Calculated properties

Compound  Symmetry  Case  Theory  Remark  Result  experiment
La2Y4Li5Au  I4/mmm  -  vdW-DF2  -  calculated Eg 0.0 eV  -
LiNbO3-type TiZnO3  R3c, #161  +2.4% uniaxial strain parallel to [0001]  PBEsol  -  strain energy per atom 3.236 meV/atom; uniaxial stress σ (positive in tension) 4.660 GPa  -
In2CaGe  Fm-3m  -  PET-OMAD-S (machine-learned potential)  -  lowest zone-centre optic mode frequency (negative when imaginary) 77.83 cm-1  -
CuV3Sc2  R-3m, #166  -  AM05  -  DOS within ~0.2 eV of EF 1.183 states/eV per atom  -
A15 Cr3Ge  -  -  LAK  -  DOS within ~0.2 eV of EF 0.747 states/eV per atom  -
S  C2/c, #15  -  HSE06+D3  -  average volume per atom 27 Å³/atom  volume = 24.55 Å³/atom (163 K, diffraction)
ordered Mg0.2Cd0.4Zn0.4O  C222, #21  -  TPSS  doubtful: it includes the strain energy of another functional's geometry  formation energy -1.5 eV per atom  -
CsMg2Ca2As3  Pmmm  -  PET-MAD-S 1.6 (machine-learned potential)  -  bulk modulus K 24 GPa  -
Pb4H6Cl10Si4  P-1, #2  -2.4% uniaxial strain parallel to [100]  rVV10  -  CBM effective mass 0.78 m_e  -
IrNb5  C2/m, #12  -  PBEsol  -  average volume per atom 17 Å³/atom  -
V2NbHfN4  P4/mmm, #123  -  HSE06  -  calculated Eg 0.0 eV  -
Ga4In2Te3S3  Cm, #8  [010]–[001] shear strain: +2.25%  HSE06+D3(BJ)  -  calculated minimum direct band gap 1.869 eV  -
CuCrZr  P4/nmm, #129  -  PBEsol  not the ground state; doubtful  formation energy 0.2 eV per atom  -
ordered Mg0.5Zn0.5MoP2  P-3m1, #164  -  MACE-MPA-0 (machine-learned potential)  -  lowest zone-centre optic mode frequency (negative when imaginary) 62.10 cm-1  -
BiIn4Ag2SbS4  C222, #21  -  PET-MAD-S 1.6+D3(BJ) (machine-learned potential)  -  lowest zone-centre optic mode frequency (negative when imaginary) 20.39 cm-1  -
B7N2P2As3  Cm  -  r2SCAN  -  formation energy -0.1 eV per atom  -
C7H5Br2NO2  P-1  -1% uniaxial strain along [001]  rVV10  -  calculated Eg 2.6 eV  -
Si2H7NS  Cc, #9  -  TASK  -  CBM effective mass 0.75 m_e  -
Sn5Ge3O8  P4mm  -  r2SCAN+rVV10  -  CBM effective mass 0.26 m_e  -
Ga2Al2NP3  P3m1  +3% uniaxial strain along [0001]  PBEsol  -  strain energy per atom 8.865 meV/atom; uniaxial stress σ (positive in tension) 5.423 GPa  -
Ga2In2GeO8  C2/m, #12  -  PBEsol+D3(BJ)  doubtful: it includes the strain energy of another functional's geometry  formation energy -1.8 eV per atom  -
ZnAu2PdY4  R-3m, #166  -  PBEsol+DMFT  -  highest long-lived on-site d-electron moment in the paramagnetic (PM) phase 0.021 Bohr magnetons; largest instantaneous d-shell magnetic moment 0.729 Bohr magnetons; effective mass enhancement 1.001  -
ordered ZnSn0.5Si0.5O3  R3, #146  -  rigid-ion Morse (force field)  -  bulk modulus K 218 GPa  -
Cs2NaScCl6 double perovskite  Fm-3m  -1% biaxial strain in the (001) plane  PBEsol  -  calculated Eg 4.0 eV  -
ErPt3  Pm-3m  -  HSE06  -  calculated Eg 0.0 eV  -
RuCs2Cl5Br  I4mm, #107  -0.75% uniaxial strain parallel to [100]  AM05  -  DOS within ~0.2 eV of EF 0.765 states/eV per atom; spin polarization near the Fermi level -99.98 %; highest spin moment of any atom 1.410 Bohr magnetons  -
Si2Se3  P-31m, #162  in the Si2Te3 lattice  r2SCAN+rVV10  -  DOS within ~0.2 eV of EF 0.525 states/eV per atom  -
ordered Mg0.4Zn0.6S0.2Se0.8  R3m, #160  -  vdW-DF-C09  doubtful: it includes the strain energy of another functional's geometry  formation energy -0.9 eV per atom  -
TlRbF2  Amm2, #38  -  optB88-vdW  doubtful: it relaxed to a cell whose proportions differ from the given one's by over 8%  formation energy -2.4 eV per atom  -
Ta6GeSb  Pm-3  -  PBEsol  -  calculated Eg 0.0 eV  -
AuY3  Cmcm, #63  -  MACE-MPA-0 (machine-learned potential)  -  formation energy -0.4 eV per atom  -
Ge3Sn3Se5Te  C2/m, #12  -  r2SCAN  -  average volume per atom 26 Å³/atom  -